DFT results

* spinel MgSc₂Te₄: DFT-r2SCAN volume 32 Å³ per atom
* LiAlW2N4 in P-3m1: DFT-r2SCAN volume 9 Å³ per atom
* Mg3AsP in R-3: r2SCAN+rVV10 volume 21 Å³ per atom
* CaZnGa in Imm2: DFT-r2SCAN volume 21 Å³ per atom
* CoIrBeB₂ in P4/nmm: DFT-r2SCAN volume 9 Å³ per atom
* ZnNiO2 in Fd-3m: r2SCAN+U volume 9 Å³ per atom
* LiCu₃O₂ in Ibam: DFT-HSE06 volume 11 Å³ per atom
* KNaSb₂S₄ in P2/c: r2SCAN+rVV10 volume 26 Å³ per atom
* scandium oxyiodide in Pmmn: vdW-DF-cx volume 23 Å³ per atom
* Cs₂Bi₂ZnS₅ in Pnma: r2SCAN+rVV10 volume 29 Å³ per atom
* rubidium auride in Fm3̄m: DFT-r2SCAN volume 42 Å³ per atom; vs observed: RbAu (Pm-3m): volume 34.41 Å³/atom (293 K, diffraction)
* TlAlS₂ in Pnma: r2SCAN+rVV10 volume 25 Å³ per atom
* Sr₃Pb₅TeBr₁₄ in Imm2: HSE06+D3 volume 30 Å³ per atom
* Mo₂Sn₉S₄ in P3̄m1: r2SCAN+rVV10 volume 23 Å³ per atom
* TeSe2 in P-3m1: r2SCAN+rVV10 volume 27 Å³ per atom
* Te₃I₄Br₄ in C2/m: optB86b-vdW volume 38 Å³ per atom